Simulation summary

Sn2GeSiO8 (Cmm2), neutral oxygen vacancy (V_O) (site 3 of 4), simulation box of 24 atoms by revTPSS → calculated largest E_g near the Fermi energy 2.128 eV, calculated occupied-unoccupied gap 2.128 eV
CdZnTe2 (R3m), (11-20) facet, slab thickness = 6.8 Å by PBE0@PBE → VBM depth below vacuum 6.13 eV
LuSbO3 (R-3) by MACE-MPA-0+D3(BJ) (machine-learned potential) → E_form -2.67 eV atom⁻¹
sulvanite-type Cu3NbS4, chlorine dopant on a sulfur site (Cl_S), dopant: Cl, 12.5% by PBEsol → a-axis lattice constant 5.441 Å, average distance from the dopant site to its 4 nearest neighbors 2.741 Å, lattice volume change on a per-atom basis 1.066 %
Zn2PBr, selenium dopant on a phosphorus site (Se_P) in a sheet, dopant: Se, 25% by revPBE+D3(BJ) → calculated occupied-unoccupied gap 0.000 eV
InGaO3 (R-3), neutral O vacancy, 40-atom cell, from the pure elements by r2SCAN → formation energy E_f 4.38 eV
Mg2ZnO3 (P-3m1), (10-10) facet, slab thickness = 10.4 Å by PET-OMAD-S+D3(BJ) (machine-learned potential) → specific surface energy 3.21 J m-2
MgSiO3 (C2/m), (100) surface, 15.5 Å film by PBE → calculated band gap 3.28 eV; vs experimental value: bulk MgSiO3 (enstatite, Pbca): band gap = 8.8 eV (300 K, normal-incidence specular reflectance)
LiYHfZr (P3m1), neutral antisite lithium on the zirconium sublattice (Li_Zr), 36-atom simulation cell, with respect to the elemental phases by r2SCAN (remark: doubtful: it includes the strain energy of another functional's geometry) → formation energy E_f 0.79 eV
Ru3Rh (P-6m2), neutral antisite ruthenium on the rhodium sublattice (Ru_Rh), simulation box of 36 atoms by r²SCAN+SOC → density of states within about 0.4 eV of the Fermi energy 0.844 states/eV per atom
Ge2Si (Pm), boron dopant on a silicon site (B_Si) (site 2 of 4), site fraction 1/8 by rVV10 (remark: doubtful: it includes the strain energy of another functional's geometry) → substitution energy 0.74 eV
PdNiSi2 (Pmn2_1), (010) facet, slab thickness = 10.7 Å by PBE → vacuum work function 4.72 eV
La2BiO2 (I4/mmm), (100) facet, slab thickness = 6.1 Å by RPBE+D3 (remark: doubtful) → density of states within about 0.2 eV of the Fermi energy 0.240 states/eV per atom
NiAs-type VP (P63/mmc), (10-10) surface, 5.3 Å film by r2SCAN → density of states within about 0.2 eV of the Fermi energy 0.905 states/eV per atom
Mg6SnAs (Amm2), silver dopant on a magnesium site (Ag_Mg) (next to 10 Mg and 2 Sn), dopant: Ag, 16.7% by LDA → density of states within about 0.4 eV of the Fermi energy 0.317 states/eV per atom
ThAl4C4 (I4/m) by r2SCAN → a-axis lattice constant 8.222 Å, c lattice constant 3.333 Å
BiSbTe3 (R3m), sheet, thickness 1 layer by PBE+D3 → electron affinity (EA) 4.42 eV
HfSn2SiO8 (Cmm2), Ge substituting for Sn (site 1 of 2), 1 in 8 by PBEsol → a-axis lattice constant 6.519 Å, b-axis length 6.559 Å, c lattice constant 6.129 Å, average distance from the dopant site to its 6 nearest neighbors 1.950 Å, lattice volume change on a per-atom basis -1.435 %
TiGe2O6 (C2) by PBE+U (remark: doubtful: it includes the strain energy of another functional's geometry) → ΔH_mix relative to GeO2 (P3221) and TiO2 (P3221) -5.705 meV per atom
RhCo (R-3m), (11-20) facet, slab thickness = 6.5 Å by PBEsol → specific surface energy 2.60 J m-2
HfSnO4 (P2_1/m), (010) facet, slab thickness = 5.2 Å by PBE (remark: doubtful: it includes the strain energy of another functional's geometry) → specific surface energy 1.50 J m-2
Ga4B2Sb3P3 (P1) by PBE+D3 (remark: doubtful: it includes the strain energy of another functional's geometry) → ΔH_mix relative to Ga2BP3 (Cc) and Ga2BSb3 (Cc) 84.34 meV per atom
NbWMo2 (Cmmm) by PBEsol → average volume per atom 15.9 Å³/atom
WMoS3Se (Pm) by PBE+D3(BJ) → directionally averaged hole effective mass (harmonic mean) 0.735 m_e
GeSiO4 (Pmn2_1), (100) facet, slab thickness = 4.1 Å by rigid-ion Morse (force field) → specific surface energy 2.67 J m-2
MoTeSe, sheet by SCAN → calculated band gap 1.31 eV
HfOS (P213), (001) surface, 8.4 Å film by HSE06@PBE → calculated band gap 3.31 eV
In2AlN3 (Cmc2_1), (100) facet, slab thickness = 10.2 Å by PBEsol → specific surface energy 1.61 J m-2
3R-WS2 (R3m), sheet, 4L by PBE → calculated band gap 1.03 eV; vs experimental value: WS2 (R3m): optical gap = 1.95 eV (film, 1 layer, 295 K, micro-photoluminescence peak)
Co6PdPtSi8 (R3) by MACE-MPA-0 (machine-learned potential) → E_form -0.52 eV atom⁻¹
Ga2Al2As3Sb (R3m) by PBEsol → E_form -0.29 eV atom⁻¹
stishovite (SiO2), (110) facet, slab thickness = 12.0 Å by HSE06 → calculated minimum direct band gap 5.632 eV; vs experimental value: bulk SiO2 (P42/mnm): optical gap = 8.75 eV (single crystal, 290 K, optical absorption threshold)